{"compound": "trigonal Cs2PdC2", "space_group": "P-3m1, No. 164", "method": "r2SCAN", "remark": "doubtful", "hole effective mass (harmonic mean over directions) [m_0]": 0.614}
{"compound": "orthorhombic ordered Zr0.5Ti0.5Si2", "space_group": "F222, No. 22", "method": "optB86b-vdW", "mean atomic volume [Å³/atom]": 15.4}
{"compound": "YScO3", "space_group": "P63/mmc", "method": "r2SCAN", "mean atomic volume [Å³/atom]": 13.6}
{"compound": "Hf2SiN4", "space_group": "Cc", "method": "HSE06@PBE", "calculated direct band gap [eV]": 3.686}
{"compound": "tetragonal RePt2Ni", "space_group": "P4/mmm, No. 123", "method": "PBE", "remark": "doubtful", "mean carrier speed at the Fermi energy [10⁵ m/s]": 2.932}
{"compound": "trigonal Pb3P2As4I4", "space_group": "P3m1, No. 156", "system": "on the lattice of Ba3P2As4I4", "method": "AM05", "remark": "doubtful: it relaxed to a cell whose proportions differ from the given one's by over 8%", "density of states N(E) averaged over approximately EF ± 0.4 eV [states/eV per atom]": 0.569}
{"compound": "cubic BaSrTiSnO6", "space_group": "F-43m, No. 216", "method": "MACE-MPA-0 (machine-learned potential)", "remark": "without LO-TO splitting", "highest optical phonon frequency at Γ [cm-1]": 742}
{"compound": "LiTaO3", "space_group": "Cmcm", "system": "-1% biaxial strain in the (100) plane", "method": "PET-OMAD-S (machine-learned potential)", "strain energy per atom [meV per atom]": 1.638, "average in-plane stress (σxx + σyy)/2 (tensile > 0) [GPa]": -1.925}
{"compound": "VNbCN", "space_group": "P3m1", "system": "-1.5% biaxial strain in the (0001) plane", "method": "PBEsol", "density of states N(E) averaged over approximately EF ± 0.2 eV [states/eV per atom]": 0.463, "mean carrier speed at the Fermi energy [10⁵ m/s]": 3.740, "strain energy per atom [meV per atom]": 9.821, "average in-plane stress (σxx + σyy)/2 (tensile > 0) [GPa]": -10.87}
{"compound": "trigonal PtSSe", "space_group": "P3m1, No. 156", "system": "-2% uniaxial strain along [1-100]", "method": "PBE+D3(BJ)", "calculated band gap Eg [eV]": 0.00}
{"compound": "monoclinic CoNi2Cu", "space_group": "P2/m, No. 10", "method": "PBEsol", "net magnetization [μ_B/atom]": 0.67}
{"compound": "WP", "space_group": "P63/mmc", "system": "at 10 GPa", "method": "AM05", "density of states N(E) averaged over approximately EF ± 0.2 eV [states/eV per atom]": 0.352, "enthalpy difference with respect to the WC-type structure [meV per atom]": 65.98}
{"compound": "tetragonal Gd2Co2AlAs", "space_group": "P4mm, No. 99", "method": "PET-OMat-S (machine-learned potential)", "lowest optical phonon frequency at Γ (imaginary shown as negative) [cm-1]": 79.72}
{"compound": "orthorhombic Li4TiS3O", "space_group": "Cmc2_1, No. 36", "method": "PBE", "electron effective mass [m_0]": 3.02}
{"compound": "Chevrel-phase LiMo6Se8", "system": "-4.5% biaxial strain in the (0001) plane, other dimensions held", "method": "GFN1-xTB (tight binding)", "density of states N(E) averaged over approximately EF ± 0.4 eV [states/eV per atom]": 0.659, "strain energy per atom [meV per atom]": 29.20, "average in-plane stress (σxx + σyy)/2 (tensile > 0) [GPa]": -6.221}
{"compound": "alpha-MnS", "space_group": "Fm-3m, No. 225", "system": "at 12 GPa", "method": "LDA", "remark": "not the ground state", "mean atomic volume [Å³/atom]": 12.8, "observed": "MnS (Fm-3m) at ambient pressure: volume 17.82 Å³/atom (diffraction)"}
{"compound": "tetragonal ordered PbZr0.5Ti0.5O3", "space_group": "I4mm, No. 107", "method": "AM05", "mean atomic volume [Å³/atom]": 13.5}
{"compound": "cubic KGeI3", "method": "HSE06@PBE", "calculated band gap Eg [eV]": 0.69}
{"compound": "trigonal CdS", "space_group": "P3m1, No. 156", "system": "-1.5% biaxial strain in the (0001) plane", "method": "r2SCAN", "calculated direct band gap [eV]": 1.531, "observed": "unstrained CdS (P63mc): band gap 2.5 eV (298 K)"}
{"compound": "cubic LiIn", "space_group": "Pm-3m, No. 221", "method": "PBE", "isotropic aggregate VP [km s⁻¹]": 3.444, "transverse wave speed cT in a polycrystalline solid [km s⁻¹]": 2.053, "Debye temperature ΘD from the average sound velocity [K]": 249.1}
{"compound": "Sr2NiAsO6", "space_group": "Fm-3m", "method": "PBE+U", "unit-cell edge length a [Å]": 7.836}
{"compound": "rhombohedral TiReS2Se2", "space_group": "R3m, No. 160", "method": "optB88-vdW", "calculated band gap Eg [eV]": 0.00}
{"compound": "AlN", "system": "+1.5% biaxial strain in the (0001) plane", "method": "PET-OMAD-S+D3(BJ) (machine-learned potential)", "strain energy per atom [meV per atom]": 6.199, "average in-plane stress (σxx + σyy)/2 (tensile > 0) [GPa]": 6.221}
{"compound": "Sn7Si", "space_group": "P3m1", "method": "PBE", "mean atomic volume [Å³/atom]": 34.5}
{"compound": "gray tin (Sn)", "method": "PBE", "mean atomic volume [Å³/atom]": 36.8, "observed": "volume 34.19 Å³/atom (diffraction)"}
{"compound": "tetragonal ordered HfGe0.5Si0.5O4", "space_group": "I-4, No. 82", "system": "+1.6% biaxial strain in the (001) plane", "method": "PBEsol", "average in-plane stress (σxx + σyy)/2 (tensile > 0) [GPa]": 7.816}
{"compound": "TiO2", "space_group": "P3121", "method": "PBE", "E_f [eV/atom]": -2.99, "observed": "TiO2 (phase not stated): formation enthalpy -939.7 kJ/mol (298.15 K)"}
{"compound": "YScLa2O6", "space_group": "P-3m1", "method": "MACE-MPA-0 (machine-learned potential)", "remark": "without LO-TO splitting", "highest optical phonon frequency at Γ [cm-1]": 539}
{"compound": "YSc2In3N6", "space_group": "C2/m", "system": "+1.5% biaxial strain in the (010) plane, other dimensions held", "method": "PBEsol", "strain energy per atom [meV per atom]": 6.811, "average in-plane stress (σxx + σyy)/2 (tensile > 0) [GPa]": 6.226}
{"compound": "rhombohedral LaAlO3", "system": "+2% biaxial strain in the (0001) plane", "method": "r2SCAN", "calculated band gap Eg [eV]": 4.63, "observed": "unstrained LaAlO3 (rhombohedral perovskite, R-3c): band gap 5.5 eV (single crystal, 300 K, VUV optical absorption)"}
{"compound": "trigonal ZrSn3S8", "space_group": "P-3m1, No. 164", "system": "on the lattice of ZrSn3Se8", "method": "rVV10", "stiffness matrix element C33 [GPa]": 5.41, "stiffness matrix element C44 [GPa]": 4.96, "Poisson's ratio (Voigt–Reuss–Hill average)": 0.146}
{"compound": "orthorhombic ordered Sr0.5Ca0.5PbO3", "space_group": "Imm2, No. 44", "method": "SevenNet-l3i5 (machine-learned potential)", "E_f [eV/atom]": -1.72}